Computed values

Formula & Symmetry & System & Method & Remark & Magnetic moment [μB/atom] & measured \\
\hline
CrPd₄ & I4/m, #87 & - & DFT (PBEsol) & not the ground state & 0.61 & - \\
MnAu₃S₄ & I4̄2m, #121 & - & DFT-LDA & - & 0.22 & - \\
MnFe2Pd3 & P4/mmm & - & r2SCAN meta-GGA & not the ground state & 1.93 & - \\
AlFeB₂O₆ & R3̄, #148 & - & r2SCAN+rVV10 & not the ground state & 0.50 & - \\
Mn2FeGe & F-43m & - & DFT (PBEsol) & doubtful & 0.51 & - \\
ScPtCoIn & F4̄3m, #216 & - & HSE06 hybrid DFT & - & 0.33 & - \\
Ti3MnFe2 & P4/mmm & - & DFT (PBEsol) & - & 0.06 & - \\
HfV2S4Se2 & P-3m1 & - & r2SCAN+rVV10 & - & 0.23 & - \\
FePtPdNi5 & P4/mmm & - & DFT (PBEsol) & - & 0.82 & - \\
CrTiSi3C5 & P3m1 & - & optB88-vdW & - & 0.20 & - \\
ZrWCoSi₂ & I4̄m2, #119 & - & AM05 & - & 0.22 & - \\
Ru₂Si₃ & I4/mmm, #139 & - & PBEsol+SOC & - & 0.14 & - \\
MnCo₃Ga₄ & P4/mmm, #123 & +3% uniaxial strain along [001] & LDA (VWN) & - & 0.29 & - \\
GdSc₅TeO₁₂ & P1, #1 & - & r2SCAN meta-GGA & - & 0.37 & - \\
CrZrAs₂ & P3̄m1, #164 & - & r2SCAN meta-GGA & - & 0.00 & - \\
RbCrS₂ & R3m, #160 & -2% biaxial strain in the (10-10) plane & DFT-LDA & - & 0.75 & - \\
HfTi₂Cu₃ & P3̄m1, #164 & - & r2SCAN meta-GGA & - & 0.48 & - \\
Mg₂EuAs₂ & P3̄m1, #164 & - & DFT-LDA & - & 1.39 & - \\
Ba2GdTaO6 & Fm-3m & on the lattice of Ba2ScTaO6 & r2SCAN meta-GGA & - & 0.70 & - \\
MnCoGa & I4mm & - & DFT (PBEsol) & - & 1.43 & - \\
MnRh2Al & Fm-3m & - & DFT (PBEsol) & - & 1.01 & - \\
MgV₂Te₄ & C2/m, #12 & - & vdW-DF2 & - & 0.57 & - \\
CoCu₂ & P3̄m1, #164 & - & OFR2 & - & 0.52 & - \\
1T-CrTe₂ & - & - & HISS & - & 0.82 & saturation moment per atom 0.7 μB (magnetisation) \\
Tl2MnSnTe4 & I-42m & - & PBEsol+SOC & - & 0.00 & - \\
CoMg & Pm-3m & - & r2SCAN+SOC & - & 0.57 & - \\
antiperovskite Mn₄N & Pm3̄m, #221 & - & r2SCAN meta-GGA & - & 2.81 & saturation moment per atom 0.194 μB \\
cubic SrRuO₃ & - & - & HSE06 hybrid DFT & - & 0.40 & SrRuO3 (perovskite): saturation moment per atom 0.32 μB (approximate, ground state) \\
Mn₅SbTe₂ & I4/mmm, #139 & - & DFT-LDA & - & 1.34 & - \\
YTiInGa & F-43m & on the lattice of YScInGa & rev-vdW-DF2 & - & 0.31 & - \\
MnHgCl₂ & C2/m, #12 & +2.4% biaxial strain in the (010) plane, other dimensions held & DFT-LDA & - & 0.00 & - \\
Fe₃NiB₂ & Fmm2, #42 & - & PBEsol+SOC & - & 1.03 & - \\